DFT results

trigonal CuBi2LaSe5 [P3m1], chlorine on the selenium site (site 5 of 5), site fraction 1/20 | PBE+D3(BJ) | lattice constant a: 4.235 Å | unit cell dimension c: 15.65 Å | mean dopant-site bond length (CN = 3): 2.873 Å | change in cell volume per atom: 0.601 %
SrGa2Al2 [C2/m], La substituting for Sr, 25% La | DFT-PBEsol | lattice constant a: 11.68 Å | b: 4.400 Å | unit cell dimension c: 8.818 Å | mean dopant-site bond length (CN = 16): 3.410 Å | change in cell volume per atom: -1.092 %
orthorhombic NbW2Mo2 [Fmm2] | DFT-PBEsol | lattice constant a: 3.159 Å | b: 4.472 Å | unit cell dimension c: 22.39 Å | volumetric mass density: 13.70 g/cm³ | average nearest-neighbour interatomic distance: 2.713 Å | minimum atomic pair distance r_min: 2.704 Å
tetragonal In2AlAs3 [I-4m2], tellurium on the arsenic site (next to 2 Al and 2 In), dopant: Te, 6.67% | DFT-r2SCAN | lattice constant a: 4.247 Å | unit cell dimension c: 18.07 Å | mean dopant-site bond length (CN = 4): 2.818 Å | change in cell volume per atom: 2.660 %
rhombohedral NiS [R-3m], copper on the nickel site, site fraction 1/14 | DFT-PBE | lattice constant a: 3.360 Å | unit cell dimension c: 8.240 Å | mean dopant-site bond length (CN = 6): 2.473 Å | change in cell volume per atom: 0.625 %
trigonal ScInAlN3 [P-3m1] | DFT-r2SCAN | lattice constant a: 3.125 Å | unit cell dimension c: 15.27 Å
chalcopyrite-type NaPN2, germanium on the phosphorus site, site fraction 1/8 | DFT-PBEsol | lattice constant a: 5.007 Å | unit cell dimension c: 7.110 Å | mean dopant-site bond length (CN = 4): 1.828 Å | change in cell volume per atom: 3.070 %
orthorhombic GeSc2SeTe3 [Imm2] | DFT (LDA) | lattice constant a: 5.647 Å | b: 5.735 Å | unit cell dimension c: 11.10 Å | volumetric mass density: 5.766 g/cm³ | average nearest-neighbour interatomic distance: 2.728 Å | minimum atomic pair distance r_min: 2.568 Å
rhombohedral Ga3Al2As4Sb [R3m] | DFT-PBEsol | lattice constant a: 4.078 Å | unit cell dimension c: 50.02 Å | volumetric mass density: 4.733 g/cm³ | average nearest-neighbour interatomic distance: 2.473 Å | minimum atomic pair distance r_min: 2.453 Å
cubic Ba2ZrTiO6 [Fm-3m], fluorine on the oxygen site, site fraction 1/24 | DFT-r2SCAN | lattice constant a: 8.207 Å | mean dopant-site bond length (CN = 2): 2.174 Å | change in cell volume per atom: 0.597 %
trigonal Ti2HfCN2 [P-3m1], tungsten on the titanium site, site fraction 1/8 | DFT (LDA) | lattice constant a: 3.072 Å | unit cell dimension c: 7.409 Å | mean dopant-site bond length (CN = 6): 2.164 Å | change in cell volume per atom: 0.272 %
GeSSe [P3m1], As substituting for Se, 1 in 9 | PBE+D3(BJ) | lattice constant a: 3.474 Å | unit cell dimension c: 5.930 Å | mean dopant-site bond length (CN = 3): 2.585 Å | change in cell volume per atom: -0.338 %
monoclinic AlTaO4 [C2/m] | DFT-PBEsol | lattice constant a: 12.15 Å | b: 3.782 Å | unit cell dimension c: 6.454 Å | volumetric mass density: 6.391 g/cm³ | average nearest-neighbour interatomic distance: 1.866 Å | β angle of the conventional unit cell: 107.7 degrees; vs lab value: a = 12.135, b = 3.776, c = 6.449 Å (database entry for the structure in Z. Anorg. Allg. Chem. 596, on the paper's own axes); AlTaO4 (alumotantite, Pbcn): density 7.47 g/cm³
trigonal ordered PtS0.5Se1.5 [P3m1] | PBE+D3(BJ) | lattice constant a: 3.724 Å | unit cell dimension c: 9.513 Å
tetragonal Ni3Fe [I4/mmm] | DFT-PBE | lattice constant a: 3.541 Å | unit cell dimension c: 7.080 Å | volumetric mass density: 8.678 g/cm³ | average nearest-neighbour interatomic distance: 2.503 Å | minimum atomic pair distance r_min: 2.503 Å
rhombohedral Sc2O3 [R-3] | DFT-PBEsol | lattice constant a: 5.371 Å | unit cell dimension c: 14.65 Å | volumetric mass density: 3.753 g/cm³ | average nearest-neighbour interatomic distance: 2.055 Å | minimum atomic pair distance r_min: 2.040 Å; vs lab value: Sc2O3 (cubic, Ia-3): density 3.864 g/cm³ (298 K)
tetragonal TiCuAl4 [P4/nmm], zirconium on the titanium site, site fraction 1/4 | DFT-PBE | lattice constant a: 4.021 Å | unit cell dimension c: 13.79 Å | mean dopant-site bond length (CN = 8): 2.877 Å | change in cell volume per atom: 1.707 %
CuAu-ordered GaP0.5As0.5, selenium on the arsenic site, dopant: Se, 25% | DFT-PBEsol | lattice constant a: 3.932 Å | unit cell dimension c: 5.598 Å | mean dopant-site bond length (CN = 4): 2.541 Å | change in cell volume per atom: 1.426 %
hexagonal ordered Hf0.5Zr0.5 [P-6m2], yttrium on the zirconium site, site fraction 1/18 | DFT-PBE | lattice constant a: 3.227 Å | unit cell dimension c: 5.131 Å | mean dopant-site bond length (CN = 12): 3.238 Å | change in cell volume per atom: 0.718 %
rhombohedral GaAlO3 [R32], lead on the aluminum site, site fraction 1/8 | DFT-PBE | lattice constant a: 5.023 Å | unit cell dimension c: 13.53 Å | mean dopant-site bond length (CN = 6): 2.282 Å | change in cell volume per atom: 4.619 %
monoclinic K2SnCl6 [P21/c] | DFT-PBEsol | lattice constant a: 7.030 Å | b: 7.248 Å | unit cell dimension c: 12.10 Å; vs lab value: a = 6.983, b = 7.012 Å (40 K, neutron powder diffraction, on the paper's own axes)
Ga3Al3P2As4 [P3m1] | DFT-PBEsol | lattice constant a: 3.947 Å | unit cell dimension c: 19.51 Å
Cd2HgZnSe4 [P1], Al substituting for Hg, 1 in 4 | DFT-PBE | lattice constant a: 4.302 Å | b: 7.442 Å | unit cell dimension c: 7.466 Å | mean dopant-site bond length (CN = 4): 2.465 Å | change in cell volume per atom: -0.456 %
monoclinic ordered Sb2Se0.5Te2.5 [P2/m], phosphorus on the selenium site, site fraction 1/4 | r²SCAN+D3(BJ) | lattice constant a: 7.322 Å | b: 4.205 Å | unit cell dimension c: 10.46 Å | mean dopant-site bond length (CN = 6): 2.893 Å | change in cell volume per atom: -2.009 %